First-principles data

DFT-PBE gives Si2CO6 (space group C2, no. 5) (under uniaxial strain of +2% in the [010] direction, other dimensions fixed) an orientationally averaged effective hole mass (harmonic average) of 2.671 m_0, a strain energy E_s of 1.805 meV per atom and an axial stress under uniaxial loading (tensile positive) of 3.297 GPa.

DFT (LDA) gives InB5N6 (space group R32, no. 155) (remark: doubtful: it includes the strain energy of another functional's geometry) an E_form of -1.1 eV per atom.

DFT-PBEsol predicts that CsAu3SbCl (space group P3m1, no. 156) (remark: doubtful: it includes the strain energy of another functional's geometry) has an E_form of -0.3 eV per atom.

DFT-PBE gives FeCoPtNi (space group Pmmm) (+5.4% shear strain between [001] and [010]) a magnetic moment per atom of 1.4 Bohr magnetons per atom. When unstrained FeCoPtNi (alloy, Fm-3m) is measured, the saturation moment per atom is 1.452 μB (50 K, isothermal magnetization).

DFT-PBE gives SiSb2O7 (space group P63/m, no. 176) a static ε_r of 10.

PET-MAD-S 1.6 (machine-learned potential) gives TiNb3Al2C2 (space group P3m1, no. 156) (biaxially strained by +2.4% in the (0001) plane) a strain energy E_s of 14.76 meV per atom and a half-trace of the in-plane stress tensor (compression negative) of 6.606 GPa.

DFT (LDA) predicts that Sn2HfGeSi2N8 (space group Pm, no. 6) (biaxially strained by +1.6% in the (001) plane) has a strain energy E_s of 5.018 meV per atom and a half-trace of the in-plane stress tensor (compression negative) of 3.725 GPa.

PET-OMat-S (machine-learned potential) gives K2Ge2Br3I3 (space group Cm, no. 8) (remark: without LO-TO splitting) an ω_max(Γ) of 214 cm^-1.

DFT (LDA) gives CuInSn2 (space group P-6m2, no. 187) an E_form of 0.1 eV per atom.

DFT-PBEsol predicts that Ag3Cu2NiSn2 (space group R3m) has a volume of 16 Å³ per atom.

DFT-PBEsol predicts that Pt4SiGe3 (space group Pm) (+0.5% biaxial strain in the (010) plane) has a volume of 16 Å³ per atom.

DFT-PBEsol predicts that Ge3Si (space group P-6m2, no. 187) (uniaxially strained by -2% along [0001]) has an average transverse strain of 0.346 %.

PET-OMat-S (machine-learned potential) gives TiW2NbSi4 (space group Pmm2, no. 25) (under uniaxial strain of +2.4% in the [100] direction, other dimensions fixed) a strain energy E_s of 5.074 meV per atom and an axial stress under uniaxial loading (tensile positive) of 4.258 GPa.

rev-vdW-DF2 predicts that NiIBr (space group R3m, no. 160) has a magnetic moment per atom of 0.7 Bohr magnetons per atom.

DFT-PBE gives La2Y2N3F3 (space group Pm, no. 6) (uniaxially strained by -0.8% along [001]) an orientationally averaged effective hole mass (harmonic average) of 1.194 m_0, a strain energy E_s of 0.358 meV per atom and an axial stress under uniaxial loading (tensile positive) of -0.781 GPa.

DFT-PBE predicts that delafossite CuRhO2 (space group R-3m, no. 166) (biaxially strained by +3% in the (0001) plane) has a strain energy E_s of 12.79 meV per atom and a half-trace of the in-plane stress tensor (compression negative) of 5.557 GPa.

DFT-PBEsol gives GaAl2Sb3 (space group P3m1, no. 156) (biaxially strained by +0.8% in the (10-10) plane) (remark: without LO-TO splitting) an ω_max(Γ) of 317 cm^-1.

DFT-PBEsol predicts that VHf2NbO8 (space group Cmm2, no. 35) has an E_form of -3.0 eV per atom.

HSE06@PBE predicts that NaAgO (space group I4/mmm, no. 139) (uniaxially strained by +1% along [001]) has a calculated E_g (direct) of 2.506 eV.

DFT (LDA) predicts that TiPtS2Se2 (space group P2/m, no. 10) (remark: doubtful: it includes the strain energy of another functional's geometry) has an E_form of -0.9 eV per atom.

LAK gives AgLiTa2S6 (space group Cmmm, no. 65) (remark: doubtful: it includes the strain energy of another functional's geometry) an E_form of -0.8 eV per atom.

BLYP predicts that PbZnS2 (space group P-4m2, no. 115) has an E_form of -0.6 eV per atom.

DFT-PBE predicts that Mn2PAs (space group Pmc21, no. 26) has an a of 3.304 angstrom, a unit-cell parameter b of 5.960 angstrom, a unit-cell edge length c of 5.327 angstrom, a ρ_calc of 6.830 g cm⁻³, an average nearest-neighbor distance of 2.303 angstrom and a smallest first-neighbour distance of arsenic of 2.350 angstrom.

MACE-MPA-0 (machine-learned potential) gives ScLuS3 (space group R-3c) a volume of 24 Å³ per atom.